DFT results

HSE06@PBE gives CdZrO2Br2 (P4mm, No. 99) (at p = 1 GPa) a calculated direct gap Eg,dir of 2.938 eV.
DFT-PBE gives SnWO5 (I4mm) (at 6 GPa) a calculated direct gap Eg,dir of 2.507 eV.
HSEsol predicts that YNbO4 (P-4m2, No. 115) (at p = 16 GPa) has a calculated direct gap Eg,dir of 3.410 eV. Measurements on YNbO4 (C2/c) at ambient pressure find a band gap of 4.4 eV (transmittance).
BLYP gives Mg2ZnO3 (P-3m1, No. 164) ((0001)-plane biaxial strain: +2%, cell clamped out of plane) a calculated direct gap Eg,dir of 2.327 eV.
DFT-r2SCAN gives Rb2Ag2SiGeO6 (C2, No. 5) (in the K2Ag2SiGeO6 lattice) a calculated direct gap Eg,dir of 1.997 eV.
DFT-PBE gives MgCdSTe (R3m, No. 160) a calculated direct gap Eg,dir of 0.763 eV.
HSE06@PBE gives Na2H2SbCl (Pm, No. 6) a calculated direct gap Eg,dir of 1.407 eV.
GW (G₀W₀@PBE) gives Na2S (P6_3/mmc, No. 194) (at p = 8 GPa) a calculated direct gap Eg,dir of 3.980 eV.
DFT-PBE gives SrAl2ZrO6 (R32, No. 155) a calculated direct gap Eg,dir of 3.584 eV.
mBJ predicts that YScGa4N6 (Cm, No. 8) has a calculated direct gap Eg,dir of 3.918 eV.
HSE06@PBE gives Zn2SSe (P-4m2) (-0.75% biaxial strain in the (110) plane) a calculated direct gap Eg,dir of 2.519 eV.
HSE06@PBE gives MgPb3ZnTe5 (Cm, No. 8) a calculated direct gap Eg,dir of 0.913 eV.
DFT-HSE06 gives InAl2P3 (P3m1, No. 156) (strained +3.6% in shear between [0001] and [1-100]) a calculated direct gap Eg,dir of 2.521 eV.
DFT (LDA) predicts that SnSi2 (Imm2, No. 44) has a calculated direct gap Eg,dir of 0.590 eV.
HSE06@PBE predicts that AlN (F-43m) (+1.6% biaxial strain in the (110) plane, other dimensions held) has a calculated direct gap Eg,dir of 4.958 eV. Experiment gives AlN (F-43m) a smallest direct gap of 5.93 eV (film, spectroscopic ellipsometry).
DFT-PBE predicts that InSc3O6 (Cm, No. 8) has a calculated direct gap Eg,dir of 3.587 eV.
LDA+U gives Li2H2OS (Pm) a calculated direct gap Eg,dir of 3.309 eV.
GLLB-SC gives Li8HfO6 (R-3, No. 148) (ε_[0001] = +3%, uniaxial) a calculated direct gap Eg,dir of 8.730 eV.
PBE+D3 gives nitratine (NaNO3) (R-3c) a calculated direct gap Eg,dir of 3.096 eV.
PBEsol+D3(BJ) gives InGa5N6 (Cm) a calculated direct gap Eg,dir of 1.317 eV.
HSE06@PBE gives Y3NbO7 (Cmcm) a calculated direct gap Eg,dir of 4.827 eV.
DFT-PBE predicts that Li2TaNbO6 (R3, No. 146) (strained +1.5% in shear between [1-100] and [11-20]) has a calculated direct gap Eg,dir of 3.464 eV.
GW (G₀W₀@PBE) predicts that ordered GaP0.5As0.5 (P-4m2, No. 115) has a calculated direct gap Eg,dir of 1.813 eV. In the lab, GaP0.5As0.5 (alloy, F-43m) shows a smallest direct gap of 2.04 eV (polycrystal, 1e+17 carriers per cm³, 300 K, electroreflectance).
PBE0 predicts that WMo3Se2Te6 (Imm2, No. 44) (strained +2.25% in shear between [001] and [100]) (remark: doubtful: the k-points may have missed a band edge, or a crossing of bands) has a calculated direct gap Eg,dir of 1.702 eV.
PBE+D3(BJ) predicts that ordered WS0.25Se1.75 (Pm, No. 6) has a calculated direct gap Eg,dir of 1.089 eV.
B3LYP predicts that ordered GaP0.25As0.75 (Amm2, No. 38) (in the Al4PAs3 lattice) has a calculated direct gap Eg,dir of 1.810 eV. Experiment gives GaP0.25As0.75 (alloy, F-43m) a band gap of 1.72 eV (film, photoluminescence).
DFT (LDA) gives pyrite-type RuTe2 (remark: doubtful: the gap is so narrow that the bands may be crossed or inverted) a calculated direct gap Eg,dir of 0.387 eV.
HSE06@PBE gives LiI (Fm-3m) (at 1 GPa) a calculated direct gap Eg,dir of 5.430 eV. In experiments on LiI (NaCl structure, Fm-3m) at ambient pressure, the band gap is 6.1 eV.
DFT-PBEsol gives beta-Y2Si2O7 (C2/m, No. 12) ((100)-plane biaxial strain: +1.5%, cell clamped out of plane) a calculated direct gap Eg,dir of 4.738 eV.
B3LYP predicts that GaZnInO4 (R3m, No. 160) (in the GaCdInO4 lattice) has a calculated direct gap Eg,dir of 2.781 eV. In experiments on unstrained GaZnInO4 (R-3m), the band gap is 3.27 eV (powder, optical gap).
TASK gives Ge3SeTe2 (C2/m, No. 12) a calculated direct gap Eg,dir of 0.219 eV.
HSE03 gives rutile ZnF2 a calculated direct gap Eg,dir of 5.766 eV. Experiment gives it a band gap of 7.0 eV.